Computed values

* Ba$_{3}$La$_{2}$Al$_{2}$O$_{7}$(O$_{2}$)$_{2}$ (No. 139): HSE06 hybrid DFT calculated band gap 3.61 eV
* DyPdHg (No. 189): DFT (PBE) (remark: 4f levels left out) calculated band gap 0.00 eV
* PbHgCdO4 (Pmc21): r2SCAN meta-GGA calculated band gap 0.00 eV
* hafnon (hafnium orthosilicate): DD-RSH-CAM with spin-orbit coupling calculated band gap 8.94 eV; vs observed: HfSiO4 (amorphous): band gap 6.0 eV
* CsAuPb$_{4}$ (No. 140): r2SCAN meta-GGA calculated band gap 0.00 eV
* Cs4Ba3Mg10P10 (I4/mmm): r2SCAN meta-GGA calculated band gap 1.31 eV
* PtPb2 (I4/mcm): r2SCAN meta-GGA calculated band gap 0.00 eV
* calcium gallate (CaGa$_{2}$O$_{4}$) (No. 227), no spin: r2SCAN meta-GGA calculated band gap 3.47 eV
* calcium nitride bromide (Ca$_{2}$NBr) (No. 166): HSE06 hybrid DFT calculated band gap 3.60 eV
* I5PdRb2 (P4/mmm, #123): HSE06 hybrid DFT calculated band gap 0.12 eV
* BiCdO2I (I4mm): HSE06 hybrid DFT calculated band gap 2.52 eV; vs observed: BiCdO2I (alloy, I4/mmm): band gap 2.52 eV (nanostructure, optical absorption edge)
* RbCrTi$_{4}$O$_{10}$ (No. 8): r2SCAN meta-GGA calculated band gap 1.41 eV
* NaLuW2O8 (P-3m1): HSE06 hybrid DFT calculated band gap 6.25 eV
* CABB (Cs$_{2}$AgBiBr$_{6}$) (No. 166): HSEsol calculated band gap 1.69 eV; vs observed: Cs2AgBiBr6 (double perovskite, Fm-3m): band gap 2.19 eV
* elpasolite Cs2NaBiF6 (Fm-3m, #225): DD-r2SCANH with spin-orbit coupling calculated band gap 7.55 eV
* LiAgCrO$_{4}$ (No. 82): DFT (PBE) calculated band gap 1.32 eV
* dirubidium tetrachlorochromate (Rb$_{2}$CrCl$_{4}$) (No. 64): r2SCAN+rVV10 calculated band gap 0.74 eV
* RbAgCl$_{3}$ (No. 139): HSE06 hybrid DFT calculated band gap 0.00 eV
* insizwaite (platinum dibismuthide): HSE06 hybrid DFT calculated band gap 0.00 eV; vs observed: band gap 0 eV (β, a metal, no gap)
* soluble anhydrite (calcium sulphate) (No. 180): HSE06 hybrid DFT calculated band gap 7.60 eV
* TlAlF$_{6}$ (No. 91): DD-r2SCANH with spin-orbit coupling calculated band gap 9.10 eV
* PaNI (R-3m): HSE06 hybrid DFT calculated band gap 0.46 eV
* MgFe$_{2}$CrO$_{6}$ (No. 33): r2SCAN meta-GGA calculated band gap 0.68 eV
* barium titanium sulfide (BaTiS$_{3}$) (No. 9): r2SCAN+rVV10 calculated band gap 0.08 eV; vs observed: BaTiS3 (hexagonal, P63cm): band gap 0.3 eV (approximate value)
* Pd2TeO6 (P312): HSE06 hybrid DFT calculated band gap 2.38 eV
* PaRu$_{2}$Os$_{2}$B$_{4}$ (No. 77): r2SCAN meta-GGA calculated band gap 0.00 eV
* CsDyMg$_{2}$S$_{4}$ (No. 166): HSE06 hybrid DFT (remark: 4f levels left out) calculated band gap 2.69 eV
* LiCrTcO$_{4}$ (No. 36): HSE06 hybrid DFT calculated band gap 2.32 eV
* Zr$_{4}$Ir$_{7}$As$_{6}$ (No. 229): DFT (PBE) calculated band gap 0.00 eV
* ZrSnF$_{8}$ (No. 65): r2SCAN+rVV10 calculated band gap 5.60 eV
* AlSeI (No. 31): HSE06 hybrid DFT calculated band gap 2.57 eV
* MgBe$_{2}$As$_{2}$ (No. 164), start: r²SCAN: GW (G₀W₀@r2SCAN) calculated band gap 1.42 eV